compound  space group  system  method  average DOS within approximately ±0.2 eV of the Fermi level [states/eV per atom]  spin polarization around the Fermi energy [%]  highest spin moment of any atom [Bohr magnetons]  E_strain [meV per atom]  ⟨σ∥⟩ (tension positive) [GPa]  observed
Nd₂NiO₄  I4/mmm  +2% biaxial strain parallel to (110)  DFT (PBEsol)  1.884  90.11  2.688  9.950  6.023  unstrained Nd2NiO4 (low-temperature tetragonal (LTT) Ruddlesden-Popper, P42/ncm): ordered moment = 3.2 μB (powder, for Nd, 1.5 K, earlier experiment)